Simulation summary

HoVO4 in I41/amd by DFT-HSE06 (remark: 4f levels left out) => calculated lowest direct bandgap 4.48 eV, calculated Eg (with SOC) 4.47 eV [experimental value: band gap 3.79 eV (optical absorption)]
gadolinium silver telluride GdAg₃Te₃ in R3̄, no. 148 by DFT-HSE06 => calculated lowest direct bandgap 1.78 eV
V2SiO5 in P-1 by DFT-HSE06 => calculated lowest direct bandgap 3.01 eV, theoretical density 4.20 g/cm^3, signed distance to the hull of all other phases (positive above) 24 meV/atom
barium tungstate-II by DFT-HSE06 => calculated lowest direct bandgap 5.18 eV
Mg₂In₂Se₂S₃ in P3̄m1, no. 164 by DFT-HSE06 => calculated lowest direct bandgap 2.35 eV, calculated Eg (with SOC) 2.31 eV, theoretical density 3.94 g/cm^3, signed distance to the hull of all other phases (positive above) 18 meV/atom
GeSbSe₃ in P3̄1m, no. 162 by HSE06+D3 => calculated lowest direct bandgap 0.38 eV, calculated Eg (with SOC) 0.30 eV, theoretical density 5.65 g/cm^3, signed distance to the hull of all other phases (positive above) 26 meV/atom
lanthanum niobium oxide La₃NbO₇ in Cmcm, no. 63 by DFT-HSE06 => calculated lowest direct bandgap 4.47 eV
indium gallium oxide In₂Ga₄O₉ in P3̄c1, no. 165 by DFT-HSE06 => calculated lowest direct bandgap 3.75 eV, calculated Eg (with SOC) 3.68 eV